{"formula": "TiV₂TaSi₄", "sg": "Pmm2", "xc": "PET-OMAD-S (machine-learned potential)", "remark": "doubtful: it relaxed to a cell whose proportions differ from the given one's by over 8%", "polycrystalline shear modulus in the Voigt-Reuss-Hill approximation [GPa]": 70.67, "VRH-averaged elastic modulus E [GPa]": 185.7, "Poisson's ratio from the Hill-averaged bulk and shear moduli": 0.314, "polycrystalline longitudinal elastic wave velocity v_l [km s⁻¹]": 6.298, "transverse acoustic velocity v_T in polycrystalline form [km s⁻¹]": 3.279, "elastic-constant Debye temperature T_D [K]": 453.4}
{"formula": "MgSn₅S₆", "sg": "C2/m", "xc": "DFT-r2SCAN", "average electron effective mass [m_e]": 0.19}
{"formula": "SrCuSeF", "sg": "P4/nmm", "xc": "HLE17", "energy at which optical absorption first reaches 10 per micrometre [eV]": 3.427, "reflectivity R(λ = 589 nm) [%]": 16.80, "refractive index at 589 nm": 2.389, "imaginary part of the refractive index at 589 nm": 0.001, "refractive index at 193 nm": 2.060, "imaginary part of the refractive index at 193 nm": 1.120}
{"formula": "magnesium fluorozirconate (MgZrF₆)", "sg": "Fm3̄m", "xc": "DFT-PBEsol", "volume per atom [Å3/atom]": 15.9}
{"formula": "lanthanum sesquioxide (La₂O₃)", "sg": "Pnma", "case": "+1% (100) biaxial strain", "expt.": "La2O3 (C-form, Ia-3): optical gap 5.6 eV (film, onset of strong absorption, UV absorption edge)", "xc": "r2SCAN+D3(BJ)", "theoretical lowest direct bandgap [eV]": 3.172}
{"formula": "Co4Al3Si", "sg": "R3", "case": "+1.8% shear strain between [1-100] and [0001]", "xc": "DFT-r2SCAN", "average distance from each atom to its closest neighbor [Å]": 2.313, "minimum distance from Al to its nearest neighbors [Å]": 2.349, "maximum distance from Al to its first-shell neighbors [Å]": 2.837}
{"formula": "Ca2CoPtN", "sg": "P4/mmm", "xc": "HSEsol", "elastic stiffness coefficient c33 [GPa]": 379.0, "elastic stiffness coefficient c44 [GPa]": 34.14, "Poisson's ratio from the Hill-averaged bulk and shear moduli": 0.284, "polycrystalline longitudinal elastic wave velocity v_l [km s⁻¹]": 4.953, "transverse acoustic velocity v_T in polycrystalline form [km s⁻¹]": 2.721, "elastic-constant Debye temperature T_D [K]": 352.5}
{"formula": "LiNaAl2Se4", "sg": "Fmm2", "xc": "DFT-HSE06", "volume per atom [Å3/atom]": 24.8}
{"formula": "Co2Zn2GaSn", "sg": "Amm2", "xc": "DFT-r2SCAN", "density [g/cc]": 7.735, "average distance from each atom to its closest neighbor [Å]": 2.444, "cell length a [Å]": 4.262, "length of lattice vector b [Å]": 5.355, "unit-cell edge length c [Å]": 8.223, "average of the 6 shortest interatomic distances from the Ga site [Å]": 2.529}
{"formula": "FeAg2", "sg": "Pnma", "case": "on the lattice of FePd2", "xc": "DFT-PBEsol", "mean density of states in a window of roughly ±0.4 eV centred on E_F [states/eV per atom]": 0.650, "electron spin polarization in an energy window around E_F [%]": -51.55, "largest on-site spin moment [Bohr magnetons]": 2.583}
{"formula": "Zr₂Ti₄TaMoGe₄", "sg": "I4mm", "xc": "DFT-r2SCAN", "heat of formation [eV per atom]": -0.58}
{"formula": "LiFeF6", "sg": "R-3", "xc": "DFT-HSE06", "largest on-site spin moment [Bohr magnetons]": 2.782}
{"formula": "ScBiS3", "sg": "R3c", "case": "+2% biaxial strain in the (0001) plane, other dimensions held", "xc": "B3LYP", "theoretical lowest direct bandgap [eV]": 2.985}
{"formula": "CaAuIn", "sg": "Pnma", "case": "under an applied pressure of 4 GPa", "xc": "DFT-PBEsol", "mean density of states in a window of roughly ±0.4 eV centred on E_F [states/eV per atom]": 0.430}
{"formula": "ordered Si₀.₂Ge₀.₈", "sg": "R3̄m", "case": "under an applied pressure of 3 GPa", "expt.": "Si0.2Ge0.8 (hexagonal (lonsdaleite, 2H) random alloy, P63/mmc): band gap 0.57 eV (nanostructure, 4 K, photoluminescence)", "xc": "evGW0@r2SCAN", "theoretical lowest direct bandgap [eV]": 1.215}
{"formula": "Sc₂ZrTiCo₄", "sg": "P4/mmm", "case": "+2.4% (100) biaxial strain", "xc": "DFT-r2SCAN", "remark": "doubtful", "mean density of states in a window of roughly ±0.2 eV centred on E_F [states/eV per atom]": 0.397, "electron spin polarization in an energy window around E_F [%]": 59.43, "largest on-site spin moment [Bohr magnetons]": 1.339, "E(ε) − E(0) [meV/atom]": 12.79, "mean in-plane normal stress in the tension-positive convention [GPa]": 5.425}
{"formula": "Hf₂Au₂Al₃Ga", "sg": "Fmmm", "xc": "PET-MAD-S 1.6 (machine-learned potential)", "polycrystalline shear modulus in the Voigt-Reuss-Hill approximation [GPa]": 59.45, "VRH-averaged elastic modulus E [GPa]": 152.0, "Poisson's ratio from the Hill-averaged bulk and shear moduli": 0.279, "polycrystalline longitudinal elastic wave velocity v_l [km s⁻¹]": 4.177, "transverse acoustic velocity v_T in polycrystalline form [km s⁻¹]": 2.314, "elastic-constant Debye temperature T_D [K]": 299.3}
{"formula": "Ti₂Ta₃V₃", "sg": "Immm", "xc": "SevenNet-0 (machine-learned potential)", "bulk elastic modulus [GPa]": 183}
{"formula": "ZrTaTi₂V₂Ru₂", "sg": "P4̄m2", "xc": "HSEsol", "volume per atom [Å3/atom]": 15.6}
{"formula": "Ga7PAs4Sb2", "sg": "R3m", "xc": "DFT-r2SCAN", "polycrystalline shear modulus in the Voigt-Reuss-Hill approximation [GPa]": 42.29, "VRH-averaged elastic modulus E [GPa]": 104.6, "elastic stiffness coefficient c11 [GPa]": 127.6, "elastic stiffness coefficient c12 [GPa]": 39.24, "elastic stiffness coefficient c13 [GPa]": 30.39, "elastic stiffness coefficient c33 [GPa]": 140.9}
{"formula": "ZrSnS₂Se₂", "sg": "Cm", "case": "+1.5% (010) biaxial strain", "xc": "DFT-PBEsol", "volume per atom [Å3/atom]": 25.0}
{"formula": "VPd5As", "sg": "P4/mmm", "xc": "DFT-PBEsol", "remark": "without LO-TO splitting", "highest phonon wavenumber at q = 0 (without LO–TO splitting) [cm^-1]": 250}
{"formula": "Mo3WO12", "sg": "Cm", "case": "+3% biaxial strain in the (001) plane, other dimensions held", "xc": "r2SCAN+rVV10", "E(ε) − E(0) [meV/atom]": 18.01, "mean in-plane normal stress in the tension-positive convention [GPa]": 7.407}
{"formula": "C₆H₁₂S₂", "sg": "P1̄", "xc": "r2SCAN+D3(BJ)", "remark": "doubtful", "average electron effective mass [m_e]": 3.51}
{"formula": "YPd₂Zn₃", "sg": "P6/mmm", "xc": "PET-OMAD-S (machine-learned potential)", "polycrystalline shear modulus in the Voigt-Reuss-Hill approximation [GPa]": 49.66, "VRH-averaged elastic modulus E [GPa]": 130.4, "elastic stiffness coefficient c11 [GPa]": 171.7, "elastic stiffness coefficient c12 [GPa]": 76.83, "elastic stiffness coefficient c13 [GPa]": 85.71, "elastic stiffness coefficient c33 [GPa]": 212.8}
{"formula": "CrPd₅Cu₂", "sg": "I4/mmm", "case": "using the CrNi₅Cu₂ cell parameters", "xc": "MACE-MPA-0 (machine-learned potential)", "bulk elastic modulus [GPa]": 499}
{"formula": "TiSiC₂", "sg": "P4̄m2", "xc": "vdW-DF2", "heat of formation [eV per atom]": -0.19}
{"formula": "ZnAl2HfN4", "sg": "I-42m", "xc": "optPBE-vdW", "theoretical lowest direct bandgap [eV]": 3.355}
{"formula": "Cd₅Hg₂STe₆", "sg": "Cm", "case": "-2.4% (001) biaxial strain", "xc": "PET-MAD-S 1.6+D3(BJ) (machine-learned potential)", "E(ε) − E(0) [meV/atom]": 5.718, "mean in-plane normal stress in the tension-positive convention [GPa]": -1.177}
{"formula": "InGaPAs", "sg": "Pmm2", "case": "+0.8% (001) biaxial strain", "xc": "PET-OMAD-S (machine-learned potential)", "E(ε) − E(0) [meV/atom]": 0.855, "mean in-plane normal stress in the tension-positive convention [GPa]": 0.699}
{"formula": "Sn₂Zn₅S₇", "sg": "R3m", "xc": "HISS", "volume per atom [Å3/atom]": 22.5}
{"formula": "Po₃AsP", "sg": "P2/c", "case": "+1.5% (100) biaxial strain", "xc": "SCAN+rVV10", "volume per atom [Å3/atom]": 28.3}